Simulation summary

SiClF2 adsorbed on Si-terminated tetragonal WSi2(112) by RPBE//rev-vdW-DF2 (remark: the same calculation in rev-vdW-DF2 missed its lab check) => ΔE_form (ref. HF(g), SiH4(g), HCl(g), H2(g)) -3.51 eV
gas-phase formation of Rh(CH2CHCH2)2Cl and SiCl3CH2CHCH2 from Rh(CH2CHCH2)3 and SiCl4 via ligand exchange by ωB97X-D3(BJ) => Rh–Cl internuclear separation for the new bond in the first-listed product 2.34 Å, Mayer bond index for the Rh-Cl bond formed in the first product 0.78, net atomic charge of Rh in the first product by Hirshfeld partitioning 0.38 e, distance between the newly bonded Si and C atoms in the second product 1.85 Å, Si–C Mayer bond order in the second product (new bond) 1.10, q(Si) (Hirshfeld, second product) 0.36 e
monoclinic HfO2 [P21/c], Pd migration by the interstitial mechanism, path: the lowest for long-range travel within one plane, charge 0 by DFT (r2SCAN) (remark: a rival form or path lies close; not checked against measurements) => migration barrier at a hydrostatic volumetric strain of -1.5% 2.706 eV, migration barrier at a hydrostatic volumetric strain of +1.5% 2.316 eV, migration barrier Em (ε_biaxial = -2%, (001) plane) 2.710 eV, diffusion barrier under uniaxial [100] loading, strain -1% 2.545 eV, diffusion barrier under uniaxial [100] loading, strain +1% 2.474 eV
SiF3* → SiF2* + F* on the Si-terminated TaSi2(10-12) surface by harmonic transition-state theory on rev-vdW-DF2 (remark: this method missed its lab check on barriers) => log10 of the forward rate constant in s⁻¹ at 200 °C 9.0, log10 of the forward rate constant in s⁻¹ at 300 °C 9.8, log10 of the forward rate constant in s⁻¹ at 400 °C 10.4
monoclinic (P21/c) Hf0.5Zr0.5O2 with Be on 3.12% of the cation sites and compensating vacancies on 1.56% of the O sites, clamped to the polar phase's (001) plane at -2% biaxial strain, in its own lowest orientation, one quasi-random Zr16Hf15BeO63 cell by r2SCAN+rVV10 => mean Born charge of beryllium 2.02 e, mean Born charge of hafnium 5.17 e, mean Born charge of zirconium 5.23 e, mean Born charge of oxygen -2.59 e
amorphous In-Ga-Zn-O (In:Ga:Zn = 3:1:2), In atom (bonded to 6 O; 3.26 Å from the defect) at interstitial H (charge -1; as H on metal; nearest metals Ga at 1.8 Å, In at 1.8 Å, Zn at 2.9 Å, In at 3.0 Å and In at 3.3 Å) by HSE06 on r2SCAN geometries (remark: such values missed their lab check, which had only other elements; a learned potential made the glass; usually not the lowest form at this charge; the sign means little, as η is near 1) => ¹¹⁵In nuclear quadrupole coupling constant (C_Q) 354 MHz
N_O in amorphous Ga-Zn oxide (Ga:Zn = 5:1), O site, originally CN = 3 with r(O–Ga) = 1.84, 1.92, 1.96 Å, EC − EF = 0, w.r.t. ½N2 and ½O2 by hybrid DFT (HSE06) (remark: a learned potential made the glass; not checked against measurements, and a related check on crystals missed; one site in one model) => formation energy of the defect in the +1 charge state 6.59 eV, formation energy of the defect in the -1 charge state 3.40 eV
single GaSe sheet on a polar monolayer Ga2Se3 substrate of the α-In2Se3 structure type, GaSe (1×1) on the four-coordinate face of the polar monolayer (1×1), the latter strained to match and polarized toward the interface by rev-vdW-DF2 with spin-orbit coupling (remark: not checked against measurements) => VBM energy at 0.29 of the Γ→M path referenced to the vacuum level above -5.017 eV, layer-projected weight of the valence band maximum (VBM) on layer 1 from the bottom 100 %, layer-projected weight of the valence band maximum (VBM) on layer 2 from the bottom 0.00 %, energy of the conduction band bottom at the zone centre with the top-side vacuum level set to zero -4.297 eV, CBM weight on layer 1 from the bottom 42 %, CBM weight on layer 2 from the bottom 58 %
pseudomorphic Zn on Pd(100) by r2SCAN+rVV10 (remark: this method missed its lab check on wetting; the slab's magnetism may be an artefact) => ΔE per atom for adding monolayer 1 from unstrained bulk metal (< 0 for wetting) -1.06 eV, differential formation energy per atom of monolayer 2 (reference: unstrained bulk metal) 0.06 eV, excess surface energy of the monolayer-covered substrate over the bare substrate, bulk-metal reference -2.25 J/m², monolayer binding energy per adatom, relative to atoms in vacuum, for the first ML (> 0 if bound) 2.75 eV, energy change per atom on swapping the first monolayer with the substrate's outermost layer -0.33 eV
tetragonal (P42/nmc) HfO2 with Zr on 50% of the cation sites, with the dopants filling adjacent cation planes in turn, normal to the polar phase's c axis, stress-free, Hf16Zr16O64 cell by r2SCAN+rVV10 (remark: not checked against measurements) => average ion-clamped dielectric constant ε∞ 4.94
tetragonal polymorph of ZrO2 (P42/nmc) with 6.25% of its cation sites taken by Y and 6.25% by Ta, 0 GPa, Zr28Y2Ta2O64 quasirandom supercell, single configuration by DFT (LDA) (remark: the same calculation in r2SCAN+rVV10 missed its lab check) => energy referenced to the polar Pca21 structure 2.9 meV per formula unit
a-SiO2 surface with OH coverage of 4.1 nm⁻², etch step (*O)SiF3 + H2S(g) → *OH + SiF3(SH)(g) (H2S breaking the last Si-O back bond; once the site has reacted with 2 HF), reacting Si initially has nearest neighbors F at 1.56, 1.57 and 1.57 Å and O at 1.60 Å and loses its bond to the one at 1.60 Å, 1.45 nm² cell by transition-state theory on HSE06-D3(BJ)//r2SCAN+rVV10 with a CCSD(T) cluster correction (remark: r2SCAN+rVV10 missed its lab check on barriers; one patch of a glass that a learned potential made; one site of one small amorphous model; the surface is metastable, as it has a lower form) => log10 of the forward rate per vacant site (s⁻¹) from the gas at a reactant partial pressure of 1 Torr and 25 °C -22.5, log10 of the forward rate per vacant site (s⁻¹) from the gas at a reactant partial pressure of 1 Torr and 250 °C -12.1, log10 of the forward rate per vacant site (s⁻¹) from the gas at a reactant partial pressure of 1 Torr and 600 °C -6.4, log₁₀[k(25 °C)/s⁻¹] for reaction from the adsorbed complex -18.9, log₁₀[k(250 °C)/s⁻¹] for reaction from the adsorbed complex -6.0, log₁₀[k(600 °C)/s⁻¹] for reaction from the adsorbed complex 0.9
gas-phase dissociation TiCpCl2⁺ → TiCpCl⁺ + Cl by ωB97M-V//ωB97X-D3(BJ) (remark: not checked against measurements) => dissociation energy at 0 K 3.27 eV
In-substituted rutile TiO2 (8-f.u. supercell, 2 In_Ti, 1 oxygen vacancy), minimum-energy arrangement among those tried, cell and ions relaxed to zero stress, Imm2, a ≤ b along the undistorted rutile axes by DFT-PBEsol (remark: the same calculation in PBEsol on the r2SCAN+rVV10 structure missed its lab check) => aa component of the electronic dielectric tensor 5.60, ε∞ (E ∥ b) 5.60, clamped-ion dielectric constant in the c direction 6.28
a-Si3N4 slab terminated by NH2 (4.3 nm⁻²) and NH (4.3 nm⁻²), reaction [C2H3O2]* + Mo(NtBu)2(NMe2)2 → NMe2* + [C2H3O2]Mo(NtBu)2(NMe2) (Mo(NtBu)2(NMe2)2 = bis(tert-butylimido)bis(dimethylamido)molybdenum) at a full inhibitor layer of acetic acid (bound by AcOH + NH2* → C2H3O2* + NH3; 4.3 per nm²), 1.16 nm² of surface per supercell by HSE06-D3(BJ)//r2SCAN+rVV10 (remark: not checked against measurements; an unconfirmed saddle; crowded by its periodic images; its edge-sharing tetrahedra may be unusually reactive; one patch of a glass that a learned potential made; other bonds change too; the slab has a lower form) => activation energy from the adsorbed state 2.57 eV
H interstitial in amorphous In2O3, charge state +1, H forms a hydroxyl on an O with three In neighbours (2.12, 2.19, 2.55 Å), nearest other O 1.61 Å from H by DFT (r2SCAN) (remark: a learned potential made the glass; this method's wavenumbers just missed their lab check) => O-H stretching frequency in the harmonic approximation 2750 cm⁻¹, O–H bond length 1.014 Å, Bader atomic charge of H 0.63 e
the aqueous cleavage of the Si-O bond of Si(OSiH3)(CH3)2-OSiH3 (a cluster model of a low-k organosilicate) by HF with H3O⁺, 3 further explicit waters, etchant at 1 mol/L, its parts already together, direct path with no adduct by r2SCAN-D4/SMD//B3LYP-D4 (remark: this method missed its lab check) => ΔG of the reactant complex vs. separated reactants (25 °C) 30.9 kJ mol⁻¹, transition-state free energy at 25 °C for silicon–fluorine bond formation, silicon–oxygen bond cleavage and 3 hydrogen transfers, referenced to infinitely separated reactants 77.9 kJ mol⁻¹, relative free energy of the product complex (PC) at 25 °C, with the sum of the isolated reactants set to zero 13.7 kJ mol⁻¹
corundum V2O3 [R-3c] by rev-vdW-DF2 (remark: open d shells are described poorly without a U; on a k-mesh that can miss the band edges) => calculated Eg 0.0 eV; vs measured: V2O3 (monoclinic, antiferromagnetic insulator, C2/c): band gap = 0.75 eV (single crystal, optical conductivity)
the gas-phase dissociation AlMe2(NHMe) → AlMe2 + NHMe by PBE0-D3(BJ)//ωB97X-D3(BJ) (remark: not checked against measurements) => D_0 4.12 eV
CoSi2 [Fm-3m], W impurity, rich limits from the elemental reference phases or the onset of spontaneous vacancy formation, neglecting secondary compound phases by DFT (r2SCAN) (remark: this method missed its lab check; this route is in doubt) => equilibrium activation energy Q for diffusion via Co vacancies in the Co-rich limit, measured from its lowest-energy site 6.50 eV, Si-rich equilibrium activation enthalpy of diffusion via V_Co, with its most stable site as the zero of energy 3.58 eV
pristine Ru(0001), band of the C-H stretch of CH bonded to two C and Ru (the higher in wavenumber of 2 such; 3 modes per cell) at the reacting site after the step aniline → NHPh* + H* (aniline dissociates at a bond to H), computational cell 1.0 nm² in area by r2SCAN+rVV10 (remark: the product may have lower forms) => average bond length for the stretching mode 1.087 Å, interatomic force constant along the bond axis, from the Cartesian Hessian 31.9 eV/Å²
polar orthorhombic (Pca21) ZrO2 with Al on 6.25% of the cation sites, Ge on 3.12% of the cation sites and compensating vacancies on 1.56% of the O sites, stress-free, one quasi-random Zr29Al2GeO63 cell by DFT (r2SCAN) (remark: the polar phase is strongly distorted) => one third of the trace of the static dielectric tensor at fixed strain 31.0, static dielectric constant for E ∥ a (long axis), clamped cell 20.4, strain-clamped static dielectric constant εbb 30.8, static dielectric tensor component ε33 at fixed strain, with 3 along the polar axis c 41.7
C substituting for Si at the coincidence interface of Si-terminated CoSi2(111) with Ru(0001), most stable site, one solute atom per 0.86 nm², matched at 7:13 surface cells, rotated by 5.2°, Ru strained by 2% and 2% by DFT (r2SCAN) (remark: an idealized interface, with no sites tried inside the Ru) => shortest C-Co distance from the solute 1.92 Å, shortest C-Ru distance from the solute 1.95 Å, shortest C-Si distance from the solute 2.48 Å, atoms-in-molecules (AIM) charge of the C solute atom -0.85 e, Voronoi cell volume of the C solute 9.8 Å^3
interstitial C in the Pd(111) subsurface, 1.7 C/nm², most stable site at a depth of 2.15–4.3 Å by rev-vdW-DF2 (remark: this method missed its lab check on pure metals) => E_abs(C) relative to gas-phase CH4 minus 2 H2 (negative = energetically favorable) 1.49 eV, energy referenced to carbon adsorbed on the surface -0.37 eV
orthorhombic antipolar Hf0.5Zr0.5O2 (space group No. 61, Pbca) containing dysprosium on 6.25% of its cation sites and charge-balancing oxygen vacancies on 1.56% of its O sites, 0 GPa, Hf15Zr15Dy2O63 quasirandom supercell, single configuration by DFT (r2SCAN) (remark: not checked against measurements) => shortest edge length of the pseudo-cubic unit cell 5.044 Å, median of the three pseudocubic lattice parameters 5.110 Å, longest edge of the pseudocubic cell 5.264 Å
3C-SiC [F-43m], Rh_Si by r2SCAN with HSE06 band edges + a polaron self-interaction correction (remark: less sure for a partly filled d or f shell) => charge-state transition level (+/0) referenced to the VBM 1.52 eV, charge-state transition level (+/0) under the CBM 0.71 eV
gas-phase dissociation BMe(OMe)2⁺ → B(OMe)2⁺ + CH3 by ωB97M-V//ωB97X-D3(BJ) (remark: not checked against measurements) => dissociation energy at 0 K 0.54 eV
amorphous Sc80Al20, melt-quenched by DFT-PBEsol (remark: a learned potential made the glass) => dens. 3.09 g/cm³
elementary step AlH2I* → AlH2* + I* at the Al/Rh-terminated (110) surface of RhAl by rev-vdW-DF2 (remark: this method puts whole depositions too far uphill; a bond is so stretched that an adsorbate may be little more than its pieces) => ΔE_rxn (species adsorbed separately) -0.21 eV
dissociative ionization of gas-phase IrH2 by electron impact to give IrH⁺ + H + 2e⁻ by r2SCAN-D4//ωB97X-D3(BJ) (remark: not checked against measurements) => 0 K thermochemical threshold energy 11.95 eV
fifth intermediate in the aqueous cleavage of the Si-N bond of Si(NH2)3-N(SiH3)2 (a cluster model of silicon nitride) by water (helped by H3PO4), 3 further explicit waters, etchant at 1 mol/L, associative path; at this point: adduct by B3LYP-D4/C-PCM => length of the Si–N bond to the leaving group 1.992 Å
amorphous Ga-Zn oxide (Ga:Zn = 1:1), O atom (bonded to 2 Ga and 1 Zn; to 2 Ga without the defect; 3.22 Å from the defect) at an O vacancy holding two H (charge 0; as two H on metals; the missing O was bonded to 2 Ga and 2 Zn; nearest metals Ga at 1.9 Å, Zn at 2.3 Å, Zn at 2.7 Å, Zn at 3.0 Å and Ga at 3.0 Å) by DFT (r2SCAN) (remark: not checked against measurements; a learned potential made the glass; with the core hole its sign may differ) => O 1s XPS binding energy shift (initial-state approximation) referenced to the mean of all O sites in the defect-free film 0.17 eV, change in the atom's initial-state O 1s binding energy on introducing the defect 0.72 eV